First-principles data

As measured, AgBiS2 (P-3m1) has a volume of 22.79 Å³/atom (diffraction). Calculations on AgBiS2 [P4/mmm, tetragonal] with r2SCAN+rVV10 yield a mean atomic volume of 21.9 Å³ per atom.
With r²SCAN, we obtain for Li2GeSe3 [Cmc2_1, orthorhombic] a bulk modulus K of 30 GPa.
Calculations on BaNd2Co2Si2 [I4/mmm, tetragonal] with r2SCAN+rVV10 (remark: 4f moments left out) yield a net magnetic moment μ of 0.00 μB per atom.
With r²SCAN, we obtain for Lu3Zr3Ni2 [Amm2] a mean atomic volume of 21.8 Å³ per atom.
Calculations on MoFeSi [F-43m, cubic] with HSE06 yield a theoretical minimum vertical gap between the valence and conduction bands of 0.97 eV and a theoretical band gap with SOC of 0.29 eV.
Calculations on TiTaAuN [P-3m1, trigonal] with GGA-PBEsol yield a mean atomic volume of 13.7 Å³ per atom.
With r²SCAN, we obtain for hydrogen in an interstitial position in Ta2Co3Rh3 [Im-3m, cubic] a binding energy for single-H insertion of 0.38 eV, a V(host + one H atom) − V(host) of 0.5 Å^3, a total magnetic moment of the cell with one extra H atom relative to the pristine cell of -1.28 Bohr magnetons and a decrease in total magnetic moment on adding one H atom of 1.28 Bohr magnetons.
With r²SCAN, we obtain for RhTiVO6 [P2_1, monoclinic] a shear elastic modulus of 69 GPa and a Young's modulus of 182 GPa.
Calculations on K7NaZn4Ge4O15(O2) [P2_1, monoclinic] with r²SCAN yield a mean atomic volume of 14.9 Å³ per atom.
With BEEF-vdW, we obtain for Ti2Fe4AlSb [P4/mmm, tetragonal] a mean atomic volume of 13.0 Å³ per atom.
With a fit to the RPA's screening (on r2SCAN's bands), we obtain for GeS2 [I-42d] a screening wave vector of 0.82 Å⁻¹.
Calculations on Al7C3N3 [P6_3mc, hexagonal] with r²SCAN yield a shear elastic modulus of 125 GPa and a Young's modulus of 306 GPa.
With r2SCAN+rVV10, we obtain for the (20-1) surface of InNb5Te3 [Cm] a specific surface energy of 0.86 J m-2.
Calculations on SrWO4 (110) [P2_1/c, monoclinic] with r2SCAN+rVV10 yield a VBM depth below vacuum of 7.54 eV.
Calculations on UZrC2 [R-3m, rhombohedral] with r²SCAN yield a net magnetic moment μ of 0.00 μB per atom.
Calculations on calcite-type InBO3 with HSE06 yield a HSE06 Fermi surface complexity factor for electrons of 1, a smallest principal electron effective mass (HSE06) of 0.41 mₑ, an effective mass m* of electrons along the axis of largest mass from the HSE06 hybrid functional of 0.64 mₑ, an assured HSE06 conduction-band complexity factor of 1, an assured electron DOS mass mde calculated with the HSE06 hybrid functional of 0.47 mₑ and a smallest HSE06 direct gap between the first and second conduction bands near the band edge (up to 5 eV) of 3.43 eV.